Benchmark for spinel-type K2Hg(CN)4

### Volume
| source | value | notes |
|---|---|---|
| HSE06 hybrid DFT | 24.51 Å³/atom | calculated |
| r2SCAN meta-GGA | 23.95 Å³/atom | calculated |
| PBE0 | 24.54 Å³/atom | calculated |
| vdW-DF2 | 24.96 Å³/atom | calculated |
| optB88-vdW | 23.64 Å³/atom | calculated |
| DFT (PBEsol) | 23.7 Å³/atom | calculated |
| vdW-DF3-opt2 | 23.5 Å³/atom | calculated |
| optB86b-vdW | 23.7 Å³/atom | calculated |
| B3LYP | 25.29 Å³/atom | calculated |
| DFT (PBE) | 25.02 Å³/atom | calculated |
| DFT-LDA | 21.84 Å³/atom | calculated |
| HSE06+D3 | 23.43 Å³/atom | calculated |
| AM05 | 24.71 Å³/atom | calculated |
| LAK | 23.55 Å³/atom | calculated |
| expt. | 23.61 Å³/atom | diffraction |

### Lattice constant a
| source | value | notes |
|---|---|---|
| optB88-vdW | 12.77 Å | calculated |
| HSEsol | 12.77 Å | calculated |
| DFT-LDA | 12.43 Å | calculated |
| HSE06 hybrid DFT | 12.92 Å | calculated |
| LAK | 12.75 Å | calculated |
| BLYP | 13.19 Å | calculated |
| BEEF-vdW | 13.09 Å | calculated |
| r2SCAN meta-GGA | 12.82 Å | calculated |
| revPBE+D3 | 12.99 Å | calculated |
| AM05 | 12.96 Å | calculated |
| DFT (PBEsol) | 12.78 Å | calculated |
| PBE0 | 12.93 Å | calculated |
| DFT (PBE) | 13.01 Å | calculated |
| revPBE | 13.3 Å | calculated |
| expt. | 12.79 Å | H1_1 (spinel type), diffraction |
| expt. | 12.76 Å | spinel |
| expt. | 12.786 Å | cubic |
| expt. | 12.8 Å | spinel |

### Formation energy
| source | value | notes |
|---|---|---|
| HSE06+D3 | 0.043 eV/atom | calculated |
| r²SCAN, corrected for spin-orbit coupling | -0.019 eV/atom | calculated |
| LAK | 0.018 eV/atom | calculated |
| DFT (PBEsol) | 0.081 eV/atom | calculated |
| HSE06 hybrid DFT | 0.032 eV/atom | calculated |
| r2SCAN meta-GGA | -0.01 eV/atom | calculated |
| revTPSS | 0.019 eV/atom | calculated |
| DFT-LDA | 0.063 eV/atom | calculated |
| PBE0 | 0.024 eV/atom | calculated |
| revPBE | 0.046 eV/atom | calculated |
| DFT (PBE) | 0.036 eV/atom | calculated |
| r²SCAN+D4 | -0.004 eV/atom | calculated |
| PBE+D3 | 0.045 eV/atom | calculated |
| B3LYP | -0.054 eV/atom | calculated |
| expt. | -32.2 kJ/mol, or -0.0303 eV/atom | formation enthalpy |